First-principles data

[DFT (PBEsol)] RbBaI3 (Pnma): formation enthalpy = -1.9 eV/atom
[DFT (PBE)] O3-LiCoO2, under uniaxial strain of +1% in the [0001] direction (remark: without LO-TO splitting): top zone-centre optical mode = 566 cm^-1 [experiment: unstrained LiCoO2 (R-3m): highest zone-centre phonon 594 cm⁻¹ (powder, Raman mapping)]
[PBE+U] Rb2Mn2FeO4 (C2/c): maximum local spin moment = 4.510 μ_B
[PET-MAD-S 1.6 (machine-learned potential)] ScAlN2 (P4/mmm), +2% (001) biaxial strain, out-of-plane dimension fixed: energy difference ΔE with respect to the unstrained lattice = 12.26 meV/atom, average in-plane stress (σ_xx + σ_yy)/2 (tensile > 0) = 9.311 GPa
[PBE+D3(BJ)] PbGa4Te7 (P-3m1), (0001)-plane biaxial strain: -3%: DOS near E_F (about ±0.4 eV) = 0.429 states/eV per atom, energy difference ΔE with respect to the unstrained lattice = 11.42 meV/atom, average in-plane stress (σ_xx + σ_yy)/2 (tensile > 0) = -2.074 GPa
[SevenNet-l3i5 (machine-learned potential)] Sn2Si3Ge5 (R3m): average volume per atom = 25 Å³ per atom
[DFT (PBE)] MnVO4 (Cmmm), (001)-plane biaxial strain: +2%: maximum local spin moment = 2.855 μ_B, average in-plane stress (σ_xx + σ_yy)/2 (tensile > 0) = 6.537 GPa
[DFT (PBEsol)] InAl2Sb3 (P3m1): stiffness matrix element C33 = 94.63 GPa, stiffness matrix element C44 = 22.78 GPa, VRH Poisson's ratio = 0.279, Vickers hardness predicted by an empirical model = 3.897 GPa, longitudinal wave speed c_L in a polycrystal = 4.205 km s⁻¹, polycrystalline transverse sound velocity = 2.327 km s⁻¹
[MACE-MPA-0+D3(BJ) (machine-learned potential)] HfGe2SiO8 (P3m1): average volume per atom = 22 Å³ per atom
[r2SCAN meta-GGA] WZrSi2 (Pmc21), on the lattice of WTiSi2: mean nearest-neighbor separation = 2.465 Å, avg. NN distance at the Zr site (7 neighbors) = 2.591 Å
[DFT (PBEsol)] HfRu2NiSi4 (Pm): lattice parameter a = 5.972 Å, unit-cell parameter b = 3.038 Å, length of lattice vector c = 6.229 Å, ρ_calc = 8.111 g/cc, mean nearest-neighbor separation = 2.352 Å, β (conventional cell) = 91.97 °
[PET-OMAD-S (machine-learned potential)] VTaSi4 (Amm2): average volume per atom = 14 Å³ per atom
[HSE06@PBE] MgCdZn2O4 (Amm2), uniaxially strained by +1.5% along [010], zero transverse strain: theoretical minimum direct band gap = 2.212 eV
[DFT (PBEsol)] Co4SiGe3 (Cm): average volume per atom = 13 Å³ per atom
[EAM (force field)] Co6PdNi (Pm), (001)-plane biaxial strain: -4.5%: energy difference ΔE with respect to the unstrained lattice = 59.36 meV/atom, average in-plane stress (σ_xx + σ_yy)/2 (tensile > 0) = -20.33 GPa
[DFT (PBE)] YPdCd (F-43m): formation enthalpy = -0.6 eV/atom
[DFT (PBE)] orthorhombic LaTaO4, (001)-plane biaxial strain: -2.4%: d_max from Ta to its first coordination shell = 2.166 Å, ε_⊥ (normal to the (001) plane) = 2.533 %
[rSCAN] MgZnAl4O8 (F-43m): theoretical E_g = 5.2 eV
[DFT (PBEsol)] ilmenite-type CdSnO3 (remark: doubtful): harmonic average of the effective mass of holes over crystal directions = 2.535 mₑ
[DFT (PBE)] PtNi3Al4 (R3): ρ_calc = 7.608 g/cc, mean nearest-neighbor separation = 2.448 Å, lattice parameter a = 6.651 Å, length of lattice vector c = 8.188 Å, avg. NN distance at the Al site (13 neighbors) = 2.704 Å
[DFT (PBE)] low-temperature argyrodite Ag8SnSe6, (001)-plane biaxial strain: +1.5%: theoretical E_g = 0.0 eV [experiment: unstrained Ag8SnSe6 (Pmn21): band gap 0.8 eV (powder, optical absorption)]
[DFT (PBE)] FeNi2TeO6 (R3), (0001)-plane biaxial strain: -2% (remark: not the ground state): average volume per atom = 11 Å³ per atom
[EAM (force field)] Co2AlCu (P-6m2): average volume per atom = 12 Å³ per atom
[DFT (PBEsol)] Rb4PCl (P-6m2), at a pressure of 2 GPa: theoretical minimum direct band gap = 0.591 eV
[WC] L12 Fe3Ni, under uniaxial strain of -0.5% in the [001] direction: DOS near E_F (about ±0.2 eV) = 1.430 states/eV per atom, mean Fermi speed = 2.562 10⁵ m/s, spin polarization near E_F = 22.42 %, maximum local spin moment = 1.765 μ_B
[r2SCAN meta-GGA] CaHgH3F (Amm2): DOS near E_F (about ±0.2 eV) = 0.116 states/eV per atom
[DFT (PBEsol)] Mg2ZnO3 (P-3m1), under uniaxial strain of -2% in the [0001] direction: theoretical minimum direct band gap = 3.252 eV
[DFT (PBEsol)] MgFeClBr3, sheet: formation enthalpy = -1.1 eV/atom
[DFT (PBEsol)] LaB3C3 (R3m): DOS near E_F (about ±0.2 eV) = 0.219 states/eV per atom
[PET-OMat-S (machine-learned potential)] LiCdAuSn (F-43m): formation enthalpy = -0.3 eV/atom
[DFT (PBE)] MgCu2SiO4 (P-3m1), at a pressure of 2 GPa: volume change = -1.599 %
[DFT (PBE)] Ta (Im-3m): DOS near E_F (about ±0.2 eV) = 1.341 states/eV per atom, mean Fermi speed = 5.926 10⁵ m/s